{"formula": "CsAu₃S₂", "sg": "P3̄m1, #164", "xc": "GGA-PBEsol", "energy of formation [eV per atom]": -0.46}
{"formula": "Mo2AsP", "sg": "P-6m2", "xc": "PET-MAD-S 1.6 (machine-learned potential)", "energy of formation [eV per atom]": -0.48}
{"formula": "Zr2TaC3", "sg": "P-3m1", "xc": "PET-OMat-S (machine-learned potential)", "energy of formation [eV per atom]": -0.87}
{"formula": "Heusler TiFe2Sn", "sg": "Fm-3m", "xc": "MACE-MPA-0 (machine-learned potential)", "energy of formation [eV per atom]": -0.25}
{"formula": "Li₄Mg₃ZnAs₄", "sg": "P4̄3m, #215", "xc": "GGA-PBEsol", "energy of formation [eV per atom]": -0.67}
{"formula": "TiAg", "sg": "P4/nmm, #129", "xc": "r²SCAN", "energy of formation [eV per atom]": -0.04, "measured": "formation enthalpy -3.199 kJ/mol (powder, direct synthesis calorimetry)"}
{"formula": "NbVC2", "sg": "P-6m2", "xc": "r²SCAN", "energy of formation [eV per atom]": -0.48}
{"formula": "LuNi2Ge2", "sg": "I4/mmm", "xc": "r²SCAN", "energy of formation [eV per atom]": -0.67}
{"formula": "fluorite-type AuGa₂", "xc": "r²SCAN", "energy of formation [eV per atom]": -0.25}
{"formula": "trichromium silicide", "sg": "Pm3̄n, #223", "xc": "LDA", "energy of formation [eV per atom]": -0.40, "measured": "formation enthalpy -138 kJ/mol (298 K)"}
{"formula": "RuNbN₂", "sg": "P6̄m2, #187", "xc": "GGA-PBEsol", "energy of formation [eV per atom]": -0.19}
{"formula": "zinc(II) selenide", "xc": "r²SCAN", "energy of formation [eV per atom]": -0.85, "measured": "formation enthalpy -0.8457 eV/atom (298 K)"}